Simulation summary

Cd₃Zn₂Te₅ [#119], neutral Zn antisite on the Te site (site 3 of 3), calculated in a cell of 30 atoms | PBEsol | calculated largest energy gap near the Fermi level: 0.278 eV | calculated energy separation between the highest filled and lowest empty states: 0.278 eV [experiment: Zn0.40Cd0.60Te (alloy, F-43m): band gap 1.84 eV (film, 4.5 K, exciton photoluminescence plus binding energy)]
SrAl [#194] | PBEsol | density of states N(E) averaged over approximately EF ± 0.2 eV: 0.648 states/eV per atom
YSi₂ [#191], Si-site Sn, on 1 of 16 sublattice sites | SCAN | density of states N(E) averaged over approximately EF ± 0.4 eV: 0.493 states/eV per atom
Zr₃Rh₂NiGa₃ [#189] | PBEsol | heat of formation: -0.81 eV atom⁻¹